Compound & Space group & System & experiment & Functional & Remark & Result \\
\hline
4H-Au & - & initially P63/mmc & - & EAM (force field) & - & total energy with respect to the face-centered cubic phase 0.53 meV atom⁻¹ \\
Ta2Nb4C3 & P-3m1 & +1.5% uniaxial strain along [1-100], other dimensions held & - & PBE & - & total energy per atom referenced to zero strain 4.137 meV atom⁻¹; uniaxial tensile stress (negative in compression) 6.179 GPa \\
InGaO3 & R3c & -0.8% biaxial strain in the (11-20) plane & unstrained InGaO3 (P63/mmc): volume 11.42 Å³/atom (diffraction) & LDA & - & average volume per atom 10.8 Å³/atom \\
O8 Si2 Sn1 Ti1 & Imm2, No. 44 & - & - & HSEsol & doubtful: it includes the strain energy of another functional's geometry & total-energy difference E − E(ordered Immm) -2.185 meV atom⁻¹ \\
3C-SiC & F-43m & -2.4% uniaxial strain along [001] & unstrained SiC (beta, F-43m): density 3.15 g/cm³ (single crystal, whisker, from specific gravity) & PBEsol & - & volumetric mass density 3.251 g/cm3; average nearest-neighbor distance 1.881 Å; distance from silicon to the closest atom in its first coordination shell 1.881 Å; first-shell Si bond distance (max.) 1.881 Å; average Poisson strain 0.662 % \\
SnSi3Ge4 & P3m1 & - & - & PBE & doubtful: it includes the strain energy of another functional's geometry & E_f 0.09 eV/atom \\
Pd6Ge2Si & P-62m & P-62m order with 50% unlike pairs & - & PBE & - & average volume per atom 15.1 Å³/atom \\
Ba1 Li1 P1 & P-6m2, No. 187 & lattice parameters set to LiBaAs values & - & PBE0 & - & calculated minimum direct energy gap 2.038 eV \\
Ge1 Si1 Sn2 & R3m, No. 160 & - & - & PET-OMAD-S (machine-learned potential) & - & C44 17.70 GPa; polycrystalline Poisson's ratio ν (Hill average) 0.332; empirical Vickers hardness estimate 2.859 GPa; longitudinal sound velocity vl (polycrystalline) 3.850 km/s; polycrystalline shear wave velocity 1.930 km/s; Debye temperature ΘD from the average sound velocity 213.2 K \\
Al1 Mg1 Ru1 Zr1 & F-43m, No. 216 & lattice parameters set to MgZrRuGa values & - & PBEsol & - & near-Fermi-level density of states (DOS, window half-width ≈ 0.2 eV) 0.741 states/eV per atom; average band velocity magnitude at EF 3.384 10⁵ m/s \\
Ge3 Se1 Sn2 Te4 & Cm, No. 8 & - & - & MS2 & doubtful: it includes the strain energy of another functional's geometry & E_f -0.16 eV/atom \\
B2 O7 Pb1 Sc2 & R32, No. 155 & uniaxial strain ε = +2% along [0001] & - & r2SCAN & - & total energy per atom referenced to zero strain 1.308 meV atom⁻¹; uniaxial tensile stress (negative in compression) 1.370 GPa \\